Computed values

compound  space group  system  method  remark  result  measured
MgFe<sub>2</sub>B<sub>2</sub>  I4/mmm  -  hybrid DFT (HSE06)  -  magnetic moment 0.00 μB/atom  -
Ti2Cu3  P4/nmm  -  DFT-LDA  -  magnetic moment 0.00 μB/atom  -
SrSbAsO<sub>6</sub>  P312  +1.5% shear strain between [1-100] and [0001]  DFT (r2SCAN)  -  median energy of the optical transitions 10.65 eV; energy relative to the unstrained cell 0.444 meV/atom; shear stress 0.689 GPa  -
La<sub>3</sub>FeO<sub>6</sub>  Cmc2<sub>1</sub>  -  LAK  doubtful: it includes the strain energy of another functional's geometry  formation energy -3.39 eV/atom  -
SrCrFeP<sub>2</sub>  I-4m2  -  r2SCAN+SOC  -  magnetic moment 0.69 μB/atom  -
Sb<sub>2</sub>Se<sub>2</sub>Te  R3m  -  HSE06+D3  -  volume 28.5 Å³/atom  volume = 28.79 Å³/atom (diffraction)
Ta<sub>8</sub>Nb<sub>3</sub>  C2/m  at 3 GPa  DFT (r2SCAN)  -  volume 17.8 Å³/atom  -
Y2Ru3Au  R-3m  -  SCAN  doubtful: it includes the strain energy of another functional's geometry  formation energy -0.47 eV/atom  -
V<sub>4</sub>Re<sub>3</sub>  I4/mmm  -  PET-OMAD-S (machine-learned potential)  -  lowest optical phonon at the zone centre (negative if imaginary) 73.74 cm⁻¹  -
Nb<sub>2</sub>Sn  I4/mmm  -  TPSS  -  calculated band gap 0.00 eV  -
Hf<sub>8</sub>FeCoZn<sub>2</sub>  I4/mmm  -  PBEsol+DMFT  -  largest lasting moment of a d shell in the paramagnet 0.505 μB; largest instantaneous moment of a d shell 1.698 μB; mass enhancement of the quasiparticles 1.439  -
Ti<sub>4</sub>MoRu<sub>3</sub>  P4/mmm  -  DFT (r2SCAN)  -  volume 14.8 Å³/atom  -
Ca<sub>2</sub>SnN<sub>2</sub>  C2/m  -  DFT (PBEsol)  -  density of states within about 0.2 eV of the Fermi level 0.149 states/eV per atom; shear modulus (Hill average) 52.62 GPa; Young's modulus (Hill average) 129.5 GPa; Poisson's ratio (Hill average) 0.230; longitudinal speed of sound in a polycrystal 5.714 km/s; transverse speed of sound in a polycrystal 3.383 km/s  -
YSc<sub>3</sub>Pd<sub>8</sub>Cu<sub>4</sub>  Immm  -1.5% uniaxial strain along [001]  PET-OMat-S (machine-learned potential)  -  volume 15.9 Å³/atom  -
LiLa<sub>2</sub>AgO<sub>2</sub>S<sub>2</sub>  P-4m2  -  SevenNet-l3i5 (machine-learned potential)  -  shear modulus (Hill average) 29.46 GPa; Young's modulus (Hill average) 77.69 GPa; elastic constant C11 136.8 GPa; elastic constant C12 52.09 GPa; elastic constant C13 48.12 GPa; elastic constant C33 88.50 GPa  -
Ni5AlSe2  I4/mmm  +0.75% biaxial strain in the (001) plane  TASK  -  density of states within about 0.2 eV of the Fermi level 0.547 states/eV per atom  -